Calculated properties

crystal & symmetry & method & result & measured \\
\hline
cubic Br$_{6}$Rb$_{2}$Sn & - & PBE & theoretical band gap 1.3 eV & - \\
delafossite CuInO$_{2}$ & R-3m, No. 166 & PBE+D3 & lattice constant a 3.323 Å; lattice constant c 17.437 Å & a = 3.292, c = 17.388 Å (delafossite) \\
Ba$_{2}$Cl$_{2}$Cu$_{3}$O$_{4}$ & I4/mmm, No. 139 & SCAN & spin moment of Cu 0.68 μB & ordered moment 0.61 μB (for Cu, 5 K, neutron powder diffraction) \\
Heusler Ni$_{2}$SnV & Fm-3m, No. 225 & AM05 & volume 13 Å³ per atom & volume 13.74 Å³/atom (diffraction) \\